Simulation summary

Task: estimate the HSE12 result for tetragonal V3Ta2NbC6 in P4mm.
Answer: atomic volume 10.0 Å³ per atom

Q: What does r2SCAN meta-GGA give for rhombohedral GaAl2BP4 in R3m?
A: The atomic volume is 18.3 Å³ per atom.

Task: estimate the SCAN result for trigonal La3Sb2Se in P-3m1.
Answer: atomic volume 32.6 Å³ per atom

Task: estimate the vdW-DF result for monoclinic InGaSSe2 in Cc (-1.5% biaxial strain in the (010) plane).
Answer: atomic volume 28.5 Å³ per atom

Q: What does AM05 give for orthorhombic Sc2TaAsO8 in Cmmm?
A: The atomic volume is 11.2 Å³ per atom.

Q: What does DFT (PBEsol) give for trigonal PtSi4C4Sn in P3m1?
A: The atomic volume is 12.6 Å³ per atom.

Task: estimate the PET-OMat-S (machine-learned potential) result for AgCuCdSnSe2S2 in P1.
Answer: atomic volume 25.1 Å³ per atom

Task: estimate the rVV10 result for rhombohedral NiTe in R-3m.
Answer: atomic volume 22.2 Å³ per atom
Measurements on NiTe (P63/mmc) find a volume of 18.15 Å³/atom (diffraction).

Task: estimate the DFT (PBEsol) result for monoclinic Al2Cu in C2/m.
Answer: atomic volume 14.3 Å³ per atom
In experiments on Al2Cu (I4/mcm), the volume is 14.96 Å³/atom (diffraction).

Task: estimate the HSE06 hybrid DFT result for tetragonal PdO.
Answer: atomic volume 12.4 Å³ per atom
Experiment gives PdO (P42/mmc) a volume of 12.23 Å³/atom (diffraction).

Task: estimate the r2SCAN+D3(BJ) result for 2H delafossite AgAlO2 (+0.75% biaxial strain in the (11-20) plane).
Answer: atomic volume 11.0 Å³ per atom
As measured, unstrained AgAlO2 (P63/mmc) has a volume of 11.09 Å³/atom (diffraction).

Task: estimate the MACE-MPA-0 (machine-learned potential) result for tetragonal CuPt4 in I4/m.
Answer: atomic volume 15.0 Å³ per atom

Task: estimate the DFT (PBEsol) result for Ge3SeTe2 in Immm.
Answer: atomic volume 24.3 Å³ per atom

Task: estimate the HSE06 hybrid DFT result for orthorhombic AgCNSe in Pnnm.
Answer: atomic volume 24.2 Å³ per atom

Q: What does MS1 give for delafossite LaCuO2 (+1% uniaxial strain along [11-20])?
A: The atomic volume is 18.2 Å³ per atom.
Measurements on unstrained LaCuO2 (R-3m) find a volume of 18.10 Å³/atom (diffraction).

Task: estimate the optB86b-vdW result for tetragonal CaMn2Bi2 in I4/mmm (at 0.5 GPa).
Answer: atomic volume 24.7 Å³ per atom

Task: estimate the MS-B86bl result for orthorhombic CrRh in Pmma.
Answer: atomic volume 12.5 Å³ per atom

Q: What does r2SCAN meta-GGA give for In2Ga5Sb4As3 in Cm?
A: The atomic volume is 27.8 Å³ per atom.

Task: estimate the TM result for orthorhombic NaAgS in Cmme (remark: doubtful: it relaxed to a cell whose proportions differ from the given one's by over 8%).
Answer: atomic volume 23.1 Å³ per atom

Q: What does PET-OMAD-S (machine-learned potential) give for tetragonal BeMgGe2As4 in I-42m?
A: The atomic volume is 22.0 Å³ per atom.

Task: estimate the HISS result for orthorhombic Y6Zn3AlGa2 in Immm (+3.6% uniaxial strain along [001]).
Answer: atomic volume 23.4 Å³ per atom

Q: What does HSE06 hybrid DFT give for tetragonal TiAu2 in I4/mmm (+1.2% biaxial strain in the (100) plane)?
A: The atomic volume is 17.0 Å³ per atom.
As measured, unstrained TiAu2 (I4/mmm) has a volume of 16.74 Å³/atom (diffraction).

Q: What does r2SCAN meta-GGA give for cubic Cr2MoFe in Fm-3m (remark: not the ground state; doubtful)?
A: The atomic volume is 12.9 Å³ per atom.

Task: estimate the PET-OMat-S (machine-learned potential) result for Cs2SrOsO6 in Fm-3m.
Answer: atomic volume 17.5 Å³ per atom